First-principles data

| Compound | Space group | Functional | Remark | Result | measured |
|---|---|---|---|---|---|
| BiIn₃S₆ | P2₁/m | HSE06 | - | calculated Eg^dir 2.77 eV; crystal density 4.47 g/cm^3; formation energy with respect to competing phases 24 meV atom⁻¹ | - |
| Ag₂MgGeSe₄ | I-4 | HSE06 | - | calculated Eg^dir 1.60 eV; crystal density 5.01 g/cm^3; formation energy with respect to competing phases -5 meV atom⁻¹ | - |
| Sb₄S₃ | Pnma | HSE06 | - | calculated Eg^dir 2.11 eV | - |
| Bi₃O₂S₃ | I4/mmm | HSEsol | - | calculated Eg^dir 0.77 eV; crystal density 7.81 g/cm^3; formation energy with respect to competing phases 38 meV atom⁻¹ | - |
| LuInO3 | Ibca | HSE06 | - | calculated Eg^dir 3.60 eV; crystal density 8.27 g/cm^3; formation energy with respect to competing phases 27 meV atom⁻¹ | LuInO3 (P63cm): density 8.3 g/cm³ |
| Rb₂CuTaTe₄ | Fddd | r2SCAN | - | calculated Eg^dir 1.51 eV | - |
| Ca3ZnTe4 | P-43m | HSE06 | - | calculated Eg^dir 2.65 eV | - |
| Mg₃HgTe₄ | I-42m | r2SCAN | - | calculated Eg^dir 1.91 eV | - |
| Ba3Al2P4 | Pnma | HSEsol | - | calculated Eg^dir 1.89 eV; calculated energy gap including spin-orbit interaction 1.88 eV; crystal density 4.11 g/cm^3; formation energy with respect to competing phases -15 meV atom⁻¹ | Ba3Al2P4 (orthorhombic): density 4.042 g/cm³ (200 K, calculated from X-ray cell) |
| RbNa₂P | Pmmn | HSE06 | - | calculated Eg^dir 0.89 eV | - |
| Zn₅SeS₄ | I-4m2 | HSE06 | - | calculated Eg^dir 3.05 eV | - |
| Ag2HgSiSe4 | I-4 | HSE06 | - | calculated Eg^dir 1.41 eV | - |
| Ba3SrO4 | Pm-3m | HSE06 | - | calculated Eg^dir 3.46 eV | - |
| Mg2ZnTe3 | Cc | r2SCANh | - | calculated Eg^dir 3.11 eV; calculated energy gap including spin-orbit interaction 2.84 eV; crystal density 4.31 g/cm^3; formation energy with respect to competing phases 13 meV atom⁻¹ | - |
| AgCoF₆ | P-1 | B3LYP | - | calculated Eg^dir 2.56 eV; crystal density 3.93 g/cm^3; formation energy with respect to competing phases 9 meV atom⁻¹ | - |
| Sr2P2Se6 | P21/c | HSE06 | - | calculated Eg^dir 3.18 eV | - |
| MgGa₂SnN₄ | Pmn2₁ | HSE06 | - | calculated Eg^dir 2.60 eV; crystal density 5.60 g/cm^3; formation energy with respect to competing phases 20 meV atom⁻¹ | - |
| K3Ta(O2)4 | I-42m | HSE06 | - | calculated Eg^dir 5.55 eV; crystal density 3.78 g/cm^3; formation energy with respect to competing phases 117 meV atom⁻¹ | - |
| Cu₂SnSe₂S | Cmc2₁ | HSE06 | - | calculated Eg^dir 0.44 eV | - |
| MgZrN₂ | I4₁/amd | HSE06 | - | calculated Eg^dir 1.60 eV | - |
| distrontium stannate (Sr₂SnO₄) | P4₂/ncm | HSE06 | - | calculated Eg^dir 4.64 eV; calculated energy gap including spin-orbit interaction 4.64 eV; crystal density 5.73 g/cm^3; formation energy with respect to competing phases -13 meV atom⁻¹ | Sr2SnO4 (Cmce): optical gap 4.6 eV (roughly, at an unstated temperature, by optical absorption) |
| dilead oxide sulfate (Pb₂O(SO₄)) | C2/m | r2SCAN0 | - | calculated Eg^dir 5.54 eV; crystal density 7.03 g/cm^3; formation energy with respect to competing phases -14 meV atom⁻¹ | density 7.02 g/cm³ (monoclinic, calculated from X-ray cell) |
| Cd₂Sn₂As₃P | C2 | HSE06 | - | calculated Eg^dir 0.51 eV | - |
| Ba₂HfO₄ | I4/mmm | HSE06 | - | calculated Eg^dir 5.05 eV | - |
| double perovskite tricalcium tellurate | - | HSE06 | - | calculated Eg^dir 5.74 eV; calculated energy gap including spin-orbit interaction 5.46 eV | - |
| NaCaNdF6 | P3 | HSE06 | 4f levels left out | calculated Eg^dir 9.80 eV; calculated energy gap including spin-orbit interaction 9.77 eV | - |
| Sc₄GeTe₄ | C2/m | r2SCAN0 | - | calculated Eg^dir 1.62 eV; crystal density 5.23 g/cm^3; formation energy with respect to competing phases 4 meV atom⁻¹ | - |
| NaErTi2O6 | Pmn21 | HSE06 | 4f levels left out | calculated Eg^dir 4.16 eV; calculated energy gap including spin-orbit interaction 4.09 eV | - |
| CdBeSe2 | Pna21 | HSE06 | - | calculated Eg^dir 2.82 eV | - |
| LaWBO6 | P21 | HSE06 | - | calculated Eg^dir 5.89 eV; crystal density 6.18 g/cm^3; formation energy with respect to competing phases 13 meV atom⁻¹ | - |
| Cu₂HgSiS₄ | Pmn2₁ | r2SCANh | - | calculated Eg^dir 1.45 eV; calculated energy gap including spin-orbit interaction 1.45 eV; crystal density 5.23 g/cm^3; formation energy with respect to competing phases -23 meV atom⁻¹ | density 5.2271 g/cm³ (orthorhombic, X-ray density) |
| YNbO₂(SeO₃)₂ | P2₁/c | HSE06 | - | calculated Eg^dir 5.20 eV; crystal density 3.72 g/cm^3; formation energy with respect to competing phases 54 meV atom⁻¹ | - |